Calculated properties

compound, space group, system, theory, remark, result, experimental value
Y4Pt3Ga, Pmm2, "biaxial ε_∥ = +1%, (001) plane", DFT-r2SCAN, -, density of electronic states g(E) within roughly 0.2 eV on either side of the Fermi level 0.631 states/eV per atom; energy relative to the unstrained structure 1.705 meV atom⁻¹; ⟨σ_∥⟩ (tension positive) 1.214 GPa, -
Cr2Te, Cmcm, -, DFT-r2SCAN, doubtful, density of electronic states g(E) within roughly 0.2 eV on either side of the Fermi level 0.444 states/eV per atom; spin polarization around the Fermi energy 45.13 %; maximum spin magnetic moment on a single atom 2.640 μ_B, -
CaScPb6, P4/mmm, -, vdW-DF-C09, doubtful, density of electronic states g(E) within roughly 0.2 eV on either side of the Fermi level 0.623 states/eV per atom, -
Zr3O, P6_322, P = 10 GPa, DFT-PBEsol, -, density of electronic states g(E) within roughly 0.2 eV on either side of the Fermi level 0.633 states/eV per atom, -
Ni3AgCu2Al2, R3m, -, r2SCAN+rVV10, -, density of electronic states g(E) within roughly 0.2 eV on either side of the Fermi level 0.512 states/eV per atom, -
Nb2GaC, R-3m, -, r2SCAN-L, -, density of electronic states g(E) within roughly 0.2 eV on either side of the Fermi level 0.462 states/eV per atom; ⟨v_F⟩ 4.687 10⁵ m/s, -
PuCoC2, Amm2, +1.5% biaxial strain in the (001) plane, DFT (LDA), -, density of electronic states g(E) within roughly 0.2 eV on either side of the Fermi level 1.880 states/eV per atom; ⟨v_F⟩ 0.807 10⁵ m/s; spin polarization around the Fermi energy 85.22 %; maximum spin magnetic moment on a single atom 4.695 μ_B, -
τ-manganese aluminum, -, -, r2SCAN-L, -, density of electronic states g(E) within roughly 0.2 eV on either side of the Fermi level 0.511 states/eV per atom; ⟨v_F⟩ 4.847 10⁵ m/s; spin polarization around the Fermi energy -38.85 %; maximum spin magnetic moment on a single atom 2.500 μ_B, "MnAl (τ, P4/mmm): ordered moment 1.94 μB (for Mn)"
TaS2, R-3m, -, HSE06+D3(BJ), -, density of electronic states g(E) within roughly 0.2 eV on either side of the Fermi level 0.384 states/eV per atom; ⟨v_F⟩ 6.775 10⁵ m/s, -
MnPd4In5, P4/mmm, -, DFT-PBEsol, -, density of electronic states g(E) within roughly 0.2 eV on either side of the Fermi level 0.397 states/eV per atom; spin polarization around the Fermi energy -15.24 %; maximum spin magnetic moment on a single atom 3.190 μ_B; MCA energy (positive for easy-axis anisotropy) 0.025 meV atom⁻¹; MAE per unit volume (positive for easy-axis anisotropy) 0.231 MJ/m³; orbital magnetic moment of the most magnetic element 0.024 μ_B, -
TiPtGe2, Pmc2_1, uniaxial strain ∥ [010]: +3%, optB88-vdW, doubtful: it relaxed to a cell whose proportions differ from the given one's by over 8%, density of electronic states g(E) within roughly 0.2 eV on either side of the Fermi level 0.583 states/eV per atom; energy relative to the unstrained structure 3.237 meV atom⁻¹; applied uniaxial stress (σ > 0 for tension) 2.384 GPa, -
Zr4WN5, R-3m, -, SOGGA, -, density of electronic states g(E) within roughly 0.2 eV on either side of the Fermi level 0.397 states/eV per atom, -
Cr2Fe2PtNi3, I4mm, -, DFT-r2SCAN, doubtful: it relaxed to a cell whose proportions differ from the given one's by over 8%, density of electronic states g(E) within roughly 0.2 eV on either side of the Fermi level 0.805 states/eV per atom; spin polarization around the Fermi energy -1.77 %; isotropic shear modulus μ (Hill approximation) 88.78 GPa; Young's modulus (Voigt–Reuss–Hill average) 228.6 GPa; C11 238.7 GPa; C12 124.5 GPa, -
Ta2TiSi2C5, P3m1, P = 5 GPa, r2SCAN+rVV10, -, density of electronic states g(E) within roughly 0.2 eV on either side of the Fermi level 0.305 states/eV per atom, -
Nb6MoRh, Pmmm, -, optB88-vdW, "doubtful: the k-mesh, or the interpolation on it, may be too coarse", density of electronic states g(E) within roughly 0.2 eV on either side of the Fermi level 0.656 states/eV per atom, -
Ti3Mo5, P4/mmm, "biaxial ε_∥ = -1.2%, (110) plane", DFT-PBEsol, -, density of electronic states g(E) within roughly 0.2 eV on either side of the Fermi level 1.010 states/eV per atom; energy relative to the unstrained structure 3.754 meV atom⁻¹; ⟨σ_∥⟩ (tension positive) -3.271 GPa, -
Hf5W4, P-3m1, -, MS-PBEl, -, density of electronic states g(E) within roughly 0.2 eV on either side of the Fermi level 1.177 states/eV per atom, -
VMo4Sn, Cmmm, -, TASK, -, density of electronic states g(E) within roughly 0.2 eV on either side of the Fermi level 0.880 states/eV per atom, -
PtNb2Se6, C2/m, -, r2SCAN+D3(BJ), -, density of electronic states g(E) within roughly 0.2 eV on either side of the Fermi level 0.174 states/eV per atom, -
GaAl4P4Sb, R3m, -, DFT-PBEsol, -, density of electronic states g(E) within roughly 0.2 eV on either side of the Fermi level 0.051 states/eV per atom, -
Ti4NbMo5, P4/mmm, -, DFT (LDA), -, density of electronic states g(E) within roughly 0.2 eV on either side of the Fermi level 1.484 states/eV per atom, -
Ni3Co3Ga2, Pmmm, "biaxial ε_∥ = +3.6%, (001) plane", optB88-vdW, -, density of electronic states g(E) within roughly 0.2 eV on either side of the Fermi level 1.186 states/eV per atom; spin polarization around the Fermi energy -72.66 %; maximum spin magnetic moment on a single atom 1.361 μ_B, -
MnCo, Pm-3m, +1.5% uniaxial strain along [001], DFT-r2SCAN, -, density of electronic states g(E) within roughly 0.2 eV on either side of the Fermi level 0.752 states/eV per atom; ⟨v_F⟩ 3.554 10⁵ m/s; spin polarization around the Fermi energy 86.32 %; maximum spin magnetic moment on a single atom 2.994 μ_B; energy relative to the unstrained structure 3.122 meV atom⁻¹; applied uniaxial stress (σ > 0 for tension) 3.299 GPa, -
B2 iron monoaluminide, -, [001]–[110] shear strain: +3%, DFT-r2SCAN, -, density of electronic states g(E) within roughly 0.2 eV on either side of the Fermi level 0.947 states/eV per atom; ⟨v_F⟩ 2.917 10⁵ m/s; spin polarization around the Fermi energy -81.80 %; maximum spin magnetic moment on a single atom 0.916 μ_B; energy relative to the unstrained structure 2.628 meV atom⁻¹; shear stress σ_s 2.350 GPa, unstrained FeAl (Pm-3m): ordered moment 0 μB (for Fe)